Computed values

Formula	Symmetry	Case	Theory	Calculated minimum vertical band gap [eV]	measured
rock-salt aluminum nitride	-	-	PW91	5.710	AlN (F-43m): smallest direct gap 5.93 eV (film, spectroscopic ellipsometry)
Mg3Zn5O8	P3m1, No. 156	shear strain of +1.5% between the [11-20] and [0001] directions	HSE06@PBE	3.140	-
calcium chloride (CaCl2)	Pnnm, No. 58	in the CaBr2 lattice	PBEsol	5.037	unstrained CaCl2 (Pnnm): band gap 10.5 eV (single crystal, XPS and quantum yield)
rutile ZnF2	P42/mnm	-	PBE	3.527	band gap 7.0 eV
thorium dioxide (ThO2)	Fm-3m, No. 225	ε_biax = +2% in the (001) plane, all other strains zero	r²SCAN	4.875	unstrained ThO2 (fluorite, Fm-3m): band gap 6.0 eV
ferruccite (sodium tetrafluoroborate)	-	shear strain of +1.2% between the [010] and [001] directions	HSE06@PBE	10.51	-
TiGeO4	R-3m, No. 166	in the TiTaO4 lattice	PBEsol	0.702	-
Rb2CsScF6	I4/m, No. 87	ε_biax = +2.4% in the (110) plane, all other strains zero	HSE06	8.067	-